Simulation summary

- CoNi [P4/mmm]: WC calculated band gap 0.00 eV
- AlAsO4 [P3221]: GGA-PBEsol bulk modulus 30 GPa; vs expt.: bulk modulus = 36 GPa (trigonal)
- L12 Pt3Ga: GGA-PBEsol volume 14.7 Å³ per atom; vs expt.: Pt3Ga (P4/mbm): volume = 14.76 Å³/atom (diffraction)
- GaAlP2 [Pmn2_1]: GGA-PBEsol static dielectric constant 11.6
- Pt2SSe3 [P-1]: LDA density of states within about 0.4 eV of the Fermi level 0.239 states/eV per atom
- InAl3C3 [P-6m2], fixed InGa3C3 cell: GGA-PBEsol mean distance to the nearest neighbour 2.026 Å, mean distance from the Al site to its first shell of neighbours 2.046 Å
- Mg3FeSi2O8 [Pmc2_1], +2.25% axial strain in the [010] direction: GGA-PBEsol magnetic moment 0.29 μB per atom
- MgAl [R-3m]: GGA-PBE density of states within about 0.2 eV of the Fermi level 0.416 states/eV per atom
- TlInSeTe [Ima2], +2% (010) biaxial strain: HSE06@PBE calculated band gap 0.87 eV
- Ti2CN [Pmm2]: GFN1-xTB (tight binding) volume 10.2 Å³ per atom
- MoMn [Cmmm], +0.5% axial strain in the [100] direction: GGA-PBEsol lattice constant a 3.085 Å, lattice constant b 4.225 Å, lattice constant c 4.059 Å, density 9.469 g/cm³, mean distance to the nearest neighbour 2.549 Å, shortest distance from Mn to its first shell of neighbours 2.549 Å
- SnCSi [Cm]: PET-OMat-S (machine-learned potential) lowest optical phonon at the zone centre (negative if imaginary) 87.22 cm⁻¹